Computed values

DFT (PBEsol) predicts that CdZn5Se2Te4 [No. 156] (remark: without LO-TO splitting) has a top zone-centre optical mode of 228 1/cm.
DFT-LDA predicts that TaHfInC [No. 164] (in the TaNbInC lattice) has a density of electronic states g(E) within roughly 0.2 eV on either side of the Fermi level of 0.270 states/eV per atom.
r2SCAN meta-GGA predicts that Ag2Cd2I5Cl [No. 8] has a maximum phonon frequency at Γ (simulation cell) of 179.9 1/cm.
HSE12s+SOC gives ScZn3InO6 [No. 160] (under 2 GPa pressure) a calculated band gap of 3.48 eV.
r2SCAN meta-GGA predicts that half-Heusler YPdSb [No. 216] (remark: without LO-TO splitting) has a top zone-centre optical mode of 175 1/cm.
AFQMC gives KHTe [No. 11] a cohesive energy per atom of 2.482 eV atom⁻¹.
OFR2 predicts that Rh7Ga [No. 225] has a density of electronic states g(E) within roughly 0.2 eV on either side of the Fermi level of 1.047 states/eV per atom.
DFT (PBEsol) predicts that ordered Si0.5Ge0.1Sn0.4 [No. 160] (under 1 GPa pressure) (remark: without LO-TO splitting) has a top zone-centre optical mode of 458 1/cm.
optB88-vdW predicts that ReWCr10 [No. 12] (remark: doubtful: the run may have ended in a false, metastable or unconverged electronic or spin state) has a density of electronic states g(E) within roughly 0.4 eV on either side of the Fermi level of 1.041 states/eV per atom and a highest spin magnetic moment among all atomic sites of 0.000 μB.
DFT (PBEsol) gives BaSO3 [No. 11] (remark: without LO-TO splitting) a top zone-centre optical mode of 941 1/cm.
DFT (PBEsol) gives ZrGe [Cmcm] a lowest ω_opt(Γ) (< 0 if imaginary) of 102.5 1/cm.
Hartree-Fock gives Cd2Mg3S3Se2 [No. 160] (remark: without LO-TO splitting) a top zone-centre optical mode of 387 1/cm.
PBEsol+SOC predicts that WAl5 [No. 155] has a density of electronic states g(E) within roughly 0.2 eV on either side of the Fermi level of 0.266 states/eV per atom.
DFT (PBEsol) gives AuInTe2 [No. 160] (remark: doubtful) an intrinsic resistivity at 300 K of 114.0 μΩ cm.
SevenNet-l3i5 (machine-learned potential) gives LaAuAs [No. 194] (remark: doubtful: it relaxed to a cell whose proportions differ from the given one's by over 8%) a volume of 24.0 Å^3/atom.
r2SCAN meta-GGA predicts that Ti2Se [P63/mmc] has a volume of 17.5 Å^3/atom. Measurements on Ti2Se (Pnnm) find a volume of 16.46 Å³/atom (diffraction).